Calculations on K3LaTe2O9 [P63/mmc] with DFT-HSE06 yield a calculated least direct gap of 4.75 eV.
In experiments on Sr2CaWO6 (P21/c), the band gap is 3.6 eV (powder, diffuse reflectance). Calculations on Sr2CaWO6 [I4/m] with DFT-HSE06 yield a calculated least direct gap of 4.59 eV.